Formula	Symmetry	System	Theory	Remark	Result	lab value
B1 PbTe(001) surface	-	16.1 Å film	HSE06	-	calculated min. direct gap 1.171 eV	bulk PbTe (rocksalt, Fm-3m): smallest direct gap = 0.32 eV (300 K, direct)
LaTeCl	Pnma	neutral Cl vacancy, 24-atom cell, from the pure elements	PBEsol	-	formation energy E_f 3.4 eV	-
GaInO4Zn(11-20) surface	R3m	8.4 Å film	PBEsol	-	VBM depth below vacuum 6.2 eV	-
B2MnV	Amm2	-	PBEsol	-	bulk modulus 278 GPa	-
CsS4Sb2	P-1	-	HSE06@PBE	-	calculated energy gap 2.2 eV	optical gap = 2.05 eV (at an unstated temperature)
Ba2AgSb	Fm-3m	(110) surface, 11.6 Å film	PBE	doubtful: it includes the strain energy of another functional's geometry	surface energy 0.4 J/m2	-
Cd2MgSSe2	P21	-	MACE-MPA-0 (machine-learned potential)	-	modulus of rigidity (Hill average) 15.17 GPa; polycrystalline Young's modulus (Hill) 40.86 GPa; highest Γ-point phonon frequency of the simulation cell 300.4 cm-1; alloy formation enthalpy from the Cmc21 parent compounds Cd3Se2S and Mg3Se2S 5.858 meV atom⁻¹; ν_VRH 0.346; longitudinal sound speed in the polycrystalline material 3.844 km/s	-
AlIn3Ga2As6	P1	-	MACE-MPA-0 (machine-learned potential)	-	atomic volume 27 Å3/atom	-
AlSiSr	P-6m2	point defect V_Sr^{×}, 24-atom cell	r2SCAN	-	DOS near E_F (about ±0.4 eV) 0.331 states/eV per atom	-
GeI2Y2	C2/m	-	PET-OMAD-S+D3(BJ) (machine-learned potential)	-	modulus of rigidity (Hill average) 18.79 GPa; polycrystalline Young's modulus (Hill) 47.26 GPa; ν_VRH 0.258	-
Ti2SiGe	-	(100) film, about 7 Å thick (on the ordered crystal's own axes), with V for the outermost Ti	PBEsol	-	workfunction 4.5 eV	-
Al2AsP	Pmn21	-	SCAN	doubtful	average electron effective mass 0.32 mₑ	-
BaSrTi2O6	R3m	F substituting for O (6-fold site), 8.33% F	PBE	doubtful	total magnetic moment per cell 0.105 Bohr magnetons; largest single-site spin moment (m_max) 0.035 Bohr magnetons	-
AlLi	I41/amd	under -0.75% of biaxial strain in the (001) plane	PBEsol	-	unit-cell parameter a 4.436 Å; cell parameter along the c axis 6.387 Å	-
CRe2SiY	Cmcm	-	PBE	-	atomic volume 16 Å3/atom	-
B2CTe	P3m1	sheet, 1 layer	PBE+rVV10L	doubtful: differences from other cells or methods may come from unequal k-meshes, smearings or other settings	DOS near E_F (about ±0.2 eV) 0.266 states/eV per atom	-
CdMgO6Zn4	P3m1	point defect V_Zn^{×} (site 3 of 4), 36-atom cell	LDA	-	average outward displacement of the defect's nearest neighbors 0.230 Å; largest displacement of a host atom 0.262 Å	-
NiCu2	-	(111) film, about 13 Å thick, with Pt for the outermost Cu	PBE	-	workfunction 5.5 eV	-
Ge5N8Si	R-3m	point defect C_N (next to 4 Ge), 1 in 16	PBE	-	unit-cell parameter a 5.818 Å; cell parameter along the c axis 14.36 Å; average distance from the impurity site to the 4 nearest atoms 1.978 Å; lattice volume change on a per-atom basis 0.956 %	-
HT-clinoenstatite MgO3Si(001) surface	-	5.0 Å film	rigid-ion Morse (force field)	-	surface energy 1.5 J/m2	-
beta-N4Si3	-	-	r2SCAN0	-	calculated maximum bandgap in the neighbourhood of the Fermi energy 6.918 eV; calculated energy gap between occupied and unoccupied states 6.918 eV	N4Si3 (amorphous): band gap = 5.0 eV (approximate value)
As3GaIn2	Cm	-	LDA	-	atomic volume 26 Å3/atom	-
MgO5Zn4	R3m	point defect N_O (site 4 of 5), 6.67% N	r2SCAN	-	calculated maximum bandgap in the neighbourhood of the Fermi energy 1.339 eV; calculated energy gap between occupied and unoccupied states 0.000 eV	Mg0.2Zn0.8O (wurtzite, P63mc): band gap = 3.58 eV (film, 300 K, UV-Vis transmittance and reflectance)
AgLi2Sn(110) surface	F-43m	7.0 Å film	r2SCAN+rVV10	doubtful: it includes the strain energy of another functional's geometry	surface energy 0.9 J/m2	-